Simulation summary

| crystal | symmetry | system | theory | result | measured |
|---|---|---|---|---|---|
| rhombohedral Li$_{6}$MoO$_{6}$ | #148 | - | r2SCAN | bulk modulus 75 GPa | - |
| (110) tetragonal Al$_{3}$Re$_{4}$ surface | #139 | - | r2SCAN | work function Φ 4.62 eV | - |
| orthorhombic GaSe | #58 | - | r2SCAN+rVV10 | calculated density 5.20 g cm⁻³; energy above the convex hull of competing phases 103 meV atom⁻¹; cohesive energy per atom 3.44 eV per atom | GaSe (hexagonal): density = 5.03 g/cm³ (300 K) |
| tetragonal Au$_{4}$HfLu | #123 | - | r2SCAN, with independent particles | thin-film extinction coefficient (k) at λ = 248 nm 2.20; n$_{film}$(248 nm) 2.42 | - |
| tetragonal Fe$_{2}$O$_{3}$ | #141 | - | r2SCAN+U | ΔE$_{f}$ -1.65 eV per atom | Fe2O3 (R-3c): formation enthalpy = -824.2 kJ/mol, or -1.708 eV/atom |
| rhombohedral Cu$_{2}$Te$_{2}$V | #166 | - | HSE06+D3 | calculated density 7.35 g cm⁻³; energy above the convex hull of competing phases 1 meV atom⁻¹ | - |
| rhombohedral La$_{8}$Mg$_{2}$P$_{3}$S$_{6}$ | #166 | - | PBEsol | net spin moment 0.00 μB/atom | - |
| cubic ordered In$_{0.75}$Al$_{0.25}$P | #215 | - | B3LYP | computed min. direct gap 1.98 eV; computed fundamental gap including spin–orbit effects 1.94 eV; calculated density 4.09 g cm⁻³; energy above the convex hull of competing phases 15 meV atom⁻¹ | In0.75Al0.25P (alloy, P63mc): band gap = 2.05 eV (nanostructure, 300 K, cathodoluminescence) |
| orthorhombic InO$_{4}$W | #62 | element: In | r2SCAN, with a core hole | average In 3d5/2 binding energy (core-hole method) 443.58 eV; largest In 3d5/2 core-level shift between any two sites 0.07 eV | - |
| (001) tetragonal HfTe surface | #129 | - | r2SCAN+D4 | work function Φ 3.45 eV | - |
| LiNi3AlO8 | R-3m | - | r2SCAN+U | net spin moment 0.00 μB/atom | - |
| monoclinic CdO$_{3}$Si | #14 | - | r2SCAN | calculated density 4.92 g cm⁻³; energy above the convex hull of competing phases -8 meV atom⁻¹; cohesive energy per atom 5.22 eV per atom | density = 4.928 g/cm³ |
| trigonal Sr$_{2}$RuC$_{18}$H$_{18}$Br$_{6}$ | #147 | - | r2SCAN+rVV10 | calculated density 3.03 g cm⁻³; energy above the convex hull of competing phases 68 meV atom⁻¹; cohesive energy per atom 4.86 eV per atom | - |
| gamma-BLiO$_{2}$ | - | - | an optimally tuned hybrid (PBE-based) | excess of the minimum direct energy gap over E$_{g}$ as predicted by the optimally tuned hybrid 0.05 eV; tuned percentage of short-range HF exchange 35.9 %; Wannier spread Ω of the orbital used for tuning 1.82 Å² | - |
| CuTaMoO6 | P21 | - | HSE06, on the structure from r2SCAN, of the electrons alone, at long wavelengths | n$_{HSE06}$ 2.572; birefringence at the HSE06 level 0.397 | - |
| Cu2BeSiSe4 | I-42m | - | r2SCAN | G 36 GPa; Young modulus 94 GPa | - |